Simulation summary

compound, symmetry, system, theory, remark, result, experimental value
AlAu5P (aluminum gold phosphide), P4/mmm, -, r2SCAN, without LO-TO splitting, top zone-centre optical mode 208 cm^-1, -
TiFe6Ge4Si2, P6/mmm, +1.5% uniaxial deformation along [1-100], r2SCAN, -, magnetic moment 0.00 μB/atom, -
NiPtF6, P312, -, r2SCAN-L, -, average electron effective mass 1.74 mₑ, -
carbon dioxide, P4_2/mnm, under an applied pressure of 2 GPa, r2SCAN+rVV10, -, unit-cell parameter a 3.988 angstrom; c-axis length 4.506 angstrom; ρ_calc 2.040 g/cm³; mean nearest-neighbour distance 1.159 angstrom, "CO2 (solid, Pa-3) at ambient pressure: density 1.56 g/cm³ (solid)"
silver copper sulfide, Cmcm, -, LDA, -, calculated minimum direct band gap 0.238 eV, "AgCuS (room-temperature orthorhombic (beta), Cmc21): band gap 0.9 eV (optical diffuse reflectance)"
ZnCuAl4O8 (zinc copper aluminum oxide), F-43m, under an applied pressure of 8 GPa, PBEsol, -, cell volume per atom 9.1 A^3/atom, -
Lu-Au-Ag compound LuAuAg, I4mm, -, TM, -, ΔH_f -0.54 eV atom⁻¹, -
Ga7AlTe3Se5, P3m1, -, mTASK, -, calculated minimum direct band gap 2.000 eV, -
Y-Zr-Rh compound Y2Zr2Rh3, R-3m, -1% equibiaxial strain in (0001), PBEsol, -, cell volume per atom 20.6 A^3/atom, -
Li2LaRuO6 (lithium lanthanum ruthenium oxide), Fm-3m, -, PBEsol, without LO-TO splitting, top zone-centre optical mode 826 cm^-1, -
ZrSeTe, C2/m, -, rVV10, -, ΔH_f -1.07 eV atom⁻¹, -
Ru4IrCu3Al8, Amm2, -, PET-OMat-S (machine-learned potential), -, lowest Γ-point phonon frequency excluding acoustic modes (imaginary reported as negative) 86.82 cm^-1, -